Task: estimate the LAK result for K₄ZnP₂ [#166].
Answer: computed band gap 1.37 eV

Task: estimate the HSE06@PBE result for the (101̄0) wurtzite ZnO surface (11.2 Å film).
Answer: ionization potential (IP) 7.34 eV
As measured, it has an ionisation energy of 7.82 eV ((10-10) face).

Task: estimate the MACE-MPA-0 (machine-learned potential) result for tin incorporated on the indium sublattice (SnIn) (next to 4 P) in In₂Al₃P₄As [#160] (1 in 8).
Answer: ΔE_sub 0.60 eV

Task: estimate the PBEsol result for a (100)-oriented film of NaHS (about 11 Å thick (on the ordered crystal's own axes), with K for the outermost Na).
Answer: thickness between the outermost atoms 9.874 Å and substituent–host nearest-neighbor distance in the film 2.800 Å

Task: estimate the r2SCAN+D3(BJ)-ATM result for Li₄Cl₃F [#221] (remark: doubtful: the cell and its end members may not have kept one structure).
Answer: ΔE_mix vs. Fm3̄m LiF and Fm3̄m LiCl 124.8 meV atom⁻¹

Task: estimate the vdW-DF-cx result for the (010) surface of TiTa [Cmmm] (18.6 Å film).
Answer: DOS within ~0.2 eV of EF 1.800 states/eV per atom

Q: What does r2SCAN give for rock-salt MgSe [Fm-3m]?
A: The average volume per atom is 20.5 Å^3/atom.

Q: What does SevenNet-0+D3(BJ) (machine-learned potential) give for InGaAl2O6 [Cm]?
A: The shear modulus (VRH average) is 60.39 GPa, the E_VRH is 160.0 GPa, the highest phonon frequency at q = 0 for the cell used in the calculation is 746.8 cm-1, the Poisson's ratio νH in the Hill approximation is 0.325, the longitudinal acoustic velocity (polycrystalline average) is 6.768 km s⁻¹ and the aggregate shear-wave velocity VS is 3.447 km s⁻¹.

Q: What does PBEsol give for rock-salt CdTe (remark: doubtful)?
A: The DOS within ~0.4 eV of EF is 0.379 states/eV per atom.

Task: estimate the PBE result for arsenic incorporated on the bismuth sublattice (AsBi) (site 1 of 2) in Au₂InSnBi₂ [#160] (12.5% As).
Answer: DOS within ~0.4 eV of EF 0.410 states/eV per atom

Task: estimate the rev-vdW-DF2 result for a sheet of CrSBr [Pmmn] (2 layers).
Answer: ionization potential (IP) 5.89 eV

Q: What does PBEsol give for AgBiO₃ [#148]?
A: The average volume per atom is 14.4 Å^3/atom.
Measurements on it find a volume of 14.81 Å³/atom (diffraction).

Task: estimate the HSE06@PBE result for ordered Mg₀.₅Zn₀.₅O [#38] (under -0.5% of biaxial strain in the (10-10) plane).
Answer: computed widest band gap in the vicinity of the Fermi level 3.007 eV and computed ε(lowest unoccupied) − ε(highest occupied) 3.007 eV
Measurements on Mg0.5Zn0.5O (alloy, P63mc) find a band gap of 4.5 eV (film).

Task: estimate the revPBE result for the (112̄0) CoAg surface [#166] (6.8 Å film).
Answer: E_vac − EF 3.82 eV

Task: estimate the MACE-MPA-0 (machine-learned potential) result for PdPt₃Se₈ [#148].
Answer: shear modulus (VRH average) 29.14 GPa, E_VRH 78.76 GPa, highest phonon frequency at q = 0 for the cell used in the calculation 180.3 cm-1, ΔE_mix vs. Pa3̄ PdSe₂ and Pa3̄ PtSe₂ -2.002 meV atom⁻¹, Poisson's ratio νH in the Hill approximation 0.351 and longitudinal acoustic velocity (polycrystalline average) 3.729 km s⁻¹

Q: What does r2SCAN+D3(BJ) give for phosphorus incorporated on the oxygen sublattice (PO) in montroydite (HgO) (1 in 16)?
A: The net magnetic moment of the simulation cell (spin only) is 1 μB and the largest atomic spin magnetic moment is 0.292 μB.